Computed values

compound	symmetry	lab value	theory	result
rhombohedral LAO	-	volume = 10.85 Å³/atom (diffraction)	PET-OMat-S (machine-learned potential)	atomic volume 11.1 Å^3/atom
AuAg₂Bi₂	#64	-	DFT-PBEsol	mass per unit volume 12.23 g/cm^3; average nearest-neighbour interatomic distance 2.875 Å; lattice parameter a 10.54 Å; cell length b 8.573 Å; c-axis length 4.993 Å; mean distance between the bismuth site and the 9 closest atoms 3.190 Å
HfZrSSe₃	#156	-	PET-OMAD-S+D3(BJ) (machine-learned potential)	atomic volume 22.0 Å^3/atom
ZrTiVN3	P3m1	-	PET-OMAD-S (machine-learned potential)	atomic volume 9.8 Å^3/atom
GeSi₂O₆	#21	-	PBE0	calculated direct gap Eg,dir 7.354 eV
Sn3SiO8	Pmm2	-	DFT-PBEsol	mass per unit volume 6.401 g/cm^3; average nearest-neighbour interatomic distance 1.923 Å; lattice parameter a 6.544 Å; cell length b 6.586 Å; c-axis length 6.166 Å
stishovite (SiO2)	P42/mnm	volume = 7.77 Å³/atom (diffraction)	DFT (LDA)	atomic volume 7.7 Å^3/atom
BaSrTiZrO₆	#47	-	DFT-PBEsol	lowest optical phonon frequency at Γ (imaginary shown as negative) -276.7 1/cm